Simulation summary

LDA run on In3Ga2 (C2/m) (remark: doubtful: it includes the strain energy of another functional's geometry) finished: E_f = 0.08 eV atom⁻¹
PBE run on HfZr3N4 (hafnium zirconium nitride) (C2/m, #12) finished: volume per atom = 12.0 Å^3/atom
SevenNet-l3i5 (machine-learned potential) run on Co-Pd compound Co4Pd (Cmcm, #63) finished: E_f = 0.01 eV atom⁻¹
HSE06@PBE run on PbSn3O4 (lead tin oxide), atomically thin sheet, uniaxial strain of +1.2% parallel to the shortest primitive vector finished: calculated band-gap energy = 3.32 eV
PBE+U run on MgCo2SnO6 (magnesium cobalt tin oxide) (Amm2, #38) finished: volume per atom = 11.6 Å^3/atom
PBE+D3(BJ) run on Re2WTiTe8 (rhenium tungsten titanium telluride) (Pm, #6), pressure: 1 GPa finished: density of states N(E) averaged over approximately EF ± 0.4 eV = 0.444 states/eV per atom
PBEsol run on FePtCdPb (P4mm), on the lattice of FeNiCdPb finished: net magnetization = 0.60 μB/atom
PBE run on Ti-Nb-Co compound TiNbCo4 (F-43m, #216) finished: E_f = -0.24 eV atom⁻¹
HSE06@PBE run on In2GaAl3P6 (indium gallium aluminum phosphide) (Cm, #8), +2% axial strain along [010] at fixed cross-section finished: calculated lowest direct band-gap energy E_dir = 2.236 eV
PBE run on HfZrN2 (hafnium zirconium nitride) (P-6m2, #187), (0001) biaxial strain, ε = -1.5% finished: volume per atom = 11.7 Å^3/atom
MACE-MPA-0 (machine-learned potential) run on Co3Pt2Ni3 (P4mm) (remark: without LO-TO splitting) finished: maximum zone-center phonon frequency (no LO-TO splitting) = 221 cm^-1
r2SCAN run on Pb2TiTaO6 (lead titanium tantalum oxide) (I4/m, #87), lattice parameters set to Ca2TiTaO6 values finished: density of states N(E) averaged over approximately EF ± 0.2 eV = 0.254 states/eV per atom
PBEsol run on SnSe (tin selenide), atomically thin sheet finished: frequency of the lowest Γ-point optical mode (negative values denote imaginary frequencies) = 36.99 cm^-1
PBEsol run on MgGeN2 (R-3m, #166), (0001) biaxial strain, ε = +1% finished: calculated lowest direct band-gap energy E_dir = 2.713 eV; vs experiment: MgGeN2 (Pna21): band gap 4.28 eV (film, optical transmittance)
r2SCAN+rVV10 run on V2S3Se (P-6m2, #187), (0001) biaxial strain, ε = +1.5% finished: net magnetization = 0.31 μB/atom
PBEsol run on Pb3SSeTe (P3m1, #156) finished: elastic stiffness coefficient c33 = 73.43 GPa, elastic stiffness coefficient c44 = 47.37 GPa, Poisson's ratio (Voigt–Reuss–Hill average) = 0.262, longitudinal acoustic velocity (polycrystalline average) = 3.337 km s⁻¹, shear sound speed (polycrystalline) = 1.894 km s⁻¹, Debye temperature (elastic) = 204.0 K